DFT results

ZnAg3Zr4Bi4 (space group I4mm), using the Mg3ZnZr4Bi4 cell parameters | r2SCAN | density of states within about 0.4 eV of the Fermi level 0.762 states/eV per atom
Ba2MgTeO6 (space group Fm-3m) | MACE-MPA-0+D3(BJ) (machine-learned potential) (remark: without LO-TO splitting) | highest zone-center phonon frequency 685 cm⁻¹ [measured: highest zone-centre phonon = 724 cm⁻¹ (powder, Raman)]
Sr2PtZnN (space group P4/mmm), on the lattice of Sr2NiZnN | PBEsol | resistivity at 300 K 21.0 μΩ cm
Rb2LiRhBr6 (space group P-3m1) | WC | volume 29.8 Å³ per atom
HfPtS3Se (space group Cm) | r2SCAN (remark: doubtful) | hole mass (harmonic mean over directions) 0.472 m_e
GeTe (space group Pmn2_1) | rVV10 | volume 29.3 Å³ per atom [measured: GeTe (Fm-3m): volume = 26.81 Å³/atom (diffraction)]
TaNb2C3 (space group P-6m2) | PBEsol | density 9.835 g/cm³ | mean distance to the nearest neighbour 2.255 Å | lattice constant a 3.027 Å | lattice constant c 17.14 Å | mean distance from the Nb site to its 6 nearest neighbours 2.259 Å
Ni2CuGa (space group P4/mmm) | PET-OMat-S (machine-learned potential) | volume 11.7 Å³ per atom